Computed values

Q: What does a Pourbaix diagram (r²SCAN, with tabulated energies of ions and oxides) give for FeIr<sub>4</sub> (I4/m, tetragonal) (pH: 0)?
A: The energy above the Pourbaix hull at pH = 0 and E = 0.34 V is 0.32 eV atom⁻¹, the atomic fraction lost to dissolution or gas evolution at pH 0 and 0.34 V (excluding O and H) is 20 % and the PBR based on oxygen-containing solid products (pH 0, 0.34 V) is 0.0.

Task: estimate the DFT-r2SCAN result for Zr<sub>8</sub>Ge<sub>7</sub>RuO<sub>32</sub> (C2, monoclinic).
Answer: ρ 6.07 g/cc, decomposition energy (negative if stable) 34 meV per atom and E<sub>coh</sub> per atom 6.26 eV atom⁻¹

Q: What does DFT-r2SCAN give for BaAuSb (P6<sub>3</sub>/mmc, hexagonal)?
A: The incompressibility is 50 GPa.

Task: estimate the r²SCAN+rVV10 result for Ta<sub>3</sub>MoS<sub>8</sub>(1 0 0) surface (Cm, monoclinic).
Answer: specific surface energy 0.2 J/m2

Task: estimate the DFT-r2SCAN result for Rb<sub>2</sub>In<sub>3</sub> (I4/mmm, tetragonal).
Answer: incompressibility 19 GPa

Q: What does r²SCAN+U give for Sc<sub>7</sub>V<sub>9</sub>O<sub>24</sub>(1 1 -3) surface (P1, triclinic)?
A: The energy change upon NH<sub>3</sub> adsorption on a metal or metalloid ion is -1.03 eV.

Task: estimate the DFT-r2SCAN result for Sr2CaUO6 (P21/c).
Answer: elongation of the Wulff shape 1.04, Wulff shape flatness 1.01, surface area fraction of the dominant form on the equilibrium crystal shape 25 %, weighted surface energy γ̄ (Wulff shape) 1.11 J/m2, E<sub>form</sub> (5 nm NP) -3.261 eV atom⁻¹ and equilibrium crystal shape (ECS) sphericity Ψ 0.952

Task: estimate the DFT-r2SCAN result for V<sub>6</sub>PdGe (Pm-3, cubic).
Answer: theoretical energy gap 0.0 eV

Q: What does DFT-r2SCAN give for Er<sub>3</sub>Pd<sub>4</sub>Al<sub>4</sub> (Immm, orthorhombic)?
A: The shear modulus G is 21 GPa and the Young's modulus E is 60 GPa.

Q: What does r²SCAN+U give for the (110) surface of Li2CrO3 (C2/c)?
A: The H adsorption energy at an anion site is -0.44 eV.

Q: What does DFT-r2SCAN give for SrCaPb (Pnma, orthorhombic)?
A: The E<sub>form</sub> is -0.8 eV atom⁻¹.

Q: What does r²SCAN+U+rVV10 give for Pb<sub>2</sub>Mn<sub>3</sub>O<sub>8</sub> (C2/m, monoclinic)?
A: The maximum local magnetic moment is 2.63 μB, the magnetisation μ<sub>0M</sub> is 0.62 T and the energy of the lowest non-ferromagnetic order relative to the ferromagnetic state is 1 meV per magnetic atom.

Task: estimate the DFT (LDA) result for AuCu3-type YIn<sub>3</sub>.
Answer: average energy of a set of vacancies 0.83 eV

Task: estimate the DFT-HSE06 result for lutetium oxyiodide (P4/nmm, tetragonal).
Answer: theoretical energy gap 4.2 eV

Task: estimate the DFT-r2SCAN result for neutral v<sub>N</sub> in MgHf<sub>4</sub>N<sub>5</sub> (I4/m, tetragonal).
Answer: change in net magnetic moment per vacancy 0.00 μB

Q: What does the study of doping limits (r²SCAN+rVV10, against HSE06's band edges) give for CdSb4Se7 (P-3m1)?
A: The n-type dopability limit below the conduction-band minimum (CBM) is 0.16 eV, the p-type Fermi level limit above E<sub>v</sub> is 0.02 eV and the minimum of the electron and hole doping limits is 0.02 eV.

Task: estimate the r²SCANh result for InTi<sub>7</sub>O<sub>16</sub> (Immm, orthorhombic).
Answer: ρ 4.58 g/cc and decomposition energy (negative if stable) 89 meV per atom

Task: estimate the DD-r²SCANH with spin-orbit coupling result for zinc(II) selenide.
Answer: theoretical energy gap 2.6 eV
In the lab, ZnSe (F-43m) shows a band gap of 2.7 eV (zincblende, 298 K).

Q: What does r²SCAN+rVV10 give for ZrMoN (P4/nmm)?
A: The ρ is 8.33 g/cc, the decomposition energy (negative if stable) is 30 meV per atom, the E<sub>coh</sub> per atom is 6.92 eV atom⁻¹ and the electronic DOS g(E<sub>F</sub>) is 0.39 per eV per atom.

Task: estimate the DFT-HSE06 result for HfCd<sub>7</sub>In<sub>16</sub>Ge<sub>8</sub>As<sub>32</sub> (I-42m, tetragonal).
Answer: theoretical energy gap 0.0 eV

Q: What does DFT-r2SCAN give for Sc<sub>6</sub>Mg<sub>5</sub>Sn (Cmmm, orthorhombic)?
A: The maximum local magnetic moment is 0.32 μB, the magnetisation μ<sub>0M</sub> is 0.00 T, the magnitude of the spin polarisation P at the Fermi energy is 0.00 % and the energy of the lowest non-ferromagnetic order relative to the ferromagnetic state is -5 meV per magnetic atom.

Q: What does DFT-r2SCAN give for Al<sub>6</sub>Ge<sub>5</sub> (R-3c, rhombohedral)?
A: The ρ is 3.95 g/cc, the decomposition energy (negative if stable) is 45 meV per atom and the E<sub>coh</sub> per atom is 3.68 eV atom⁻¹.

Q: What does evGW0 give for indium monosulfide (I4/mmm, tetragonal)?
A: The theoretical energy gap is 0.8 eV.
When InS (β, orthorhombic, Pnnm) is measured, the band gap is 2.07 eV (indirect).

Q: What does DFT-r2SCAN give for GaAlO3 (R32)?
A: The average volume per atom is 9 Å³ per atom.